formula; space group; case; theory; remark; result; measured
V3O6(AsO4); P-4m2; -; r2SCAN+U; -; atomic volume 12.8 Å³/atom; -
Li5AsS4Br2; Amm2; -; DFT-HSE06; -; theoretical lowest direct bandgap 3.30 eV; -
K3B5O8(OH)2; Fdd2; -; r2SCANh, of the electrons alone, at long wavelengths; -; "n_max − n_min 0.052; index of refraction (n) 1.485"; -
NaVO2(SeO4)·H2O; P21/c; -; Boltzmann equation in r2SCAN; -; mean relative phonon linewidth at 300 K (r2SCAN) 10.7 %; -
MoSe2; R3m; -; G₀W₀@r2SCAN; -; "theoretical G₀W₀ QP energy gap taken as input to the ionization rates 1.04 eV; fast impact ionisation onset E_onset for holes (G₀W₀) 4.0 eV; G0W0 electron lifetime at 15 eV above the CBM 0.53 fs"; MoSe2 (R3m): optical gap 1.54 eV (nanostructure, 1 layer, photoluminescence)
Zr7N8; P-1; -; r2SCAN+rVV10; -; net magnetic moment μ 0.00 μB/atom; -
Sc2NiGa8; P4/mmm; -; r2SCAN, Reuss's bound at 300 K; -; r2SCAN Reuss-averaged bulk modulus at 300 K 85.8 GPa; -
indium monoselenide; I4/mmm; -; r2SCAN+rVV10; only rough, in a semimetal; ratio of the second-largest to the largest principal plasma energy 0.70; -
CuSi2P3; Cc; -; DFT-r2SCAN; -; atomic volume 17.8 Å³/atom; -
Sr3FeTiO7; Aea2; temperature: 300; r2SCAN+U; without scattering by spins; "largest eigenvalue of κ_lat (r2SCAN+U, phonon BTE, T = 300 K) 5.21 W m-1 K-1; average lattice thermal conductivity of the isotopically pure crystal at 300 K (BTE, r2SCAN+U) 4.51 W m-1 K-1; lattice thermal conductivity along the a axis at 300 K from the Boltzmann transport equation with r2SCAN+U 5.11 W m-1 K-1; r2SCAN+U phonon thermal conductivity in the b direction at 300 K from the Boltzmann transport equation 5.21 W m-1 K-1; phonon thermal conductivity in the c direction at 300 K from the BTE with r2SCAN+U force constants 3.20 W m-1 K-1"; -
ZnBaOTe; P6_3mc; -; PBEsol, with HSE06's band energies; -; "product of the electron mobility and the 3/2 power of the relative DOS effective mass 22 cm2/V·s; weighted hole mobility μ(m*_DOS/me)^(3/2) 24 cm2/V·s; in-plane hole mobility (ab plane of a tetragonal, trigonal or hexagonal crystal) 69 cm2/V·s; electron mobility along the c axis of a tetragonal, trigonal or hexagonal crystal 99 cm2/V·s; ambipolar carrier mobility 75.8 cm2/V·s"; -
HgSnTeO6; P-31c; -; Boltzmann equation in r2SCAN; -; "off-diagonal share of the lattice thermal conductivity at 300 K from r2SCAN Boltzmann transport 5.67 %; ratio of largest to smallest principal lattice thermal conductivity at 300 K from the phonon Boltzmann equation at the r²SCAN level 1.73; lattice contribution to the thermal conductivity along the least conducting axis at 300 K, calculated by solving the BTE with the r²SCAN functional 3.03 W m-1 K-1; mean relative phonon linewidth at 300 K (BTE, r2SCAN) 1.30 %; r²SCAN-calculated mean κph at 300 K 4.5 W m-1 K-1"; -
antiperovskite Sc3AlC; Pm-3m; (110) surface; DFT-r2SCAN; -; surface formation energy 1.86 J/m^2; -
β-diniobium carbide; -; (11-22)-oriented surface; DFT-r2SCAN; -; electron work function 3.68 eV; -
Ca4S3; R-3m; (01-15) surface; r2SCAN+rVV10; -; electron work function 2.49 eV; -
HgCuAgSiS4; I-4; (001)-oriented surface; r2SCAN+rVV10; may be polar; surface formation energy 1.23 J/m^2; -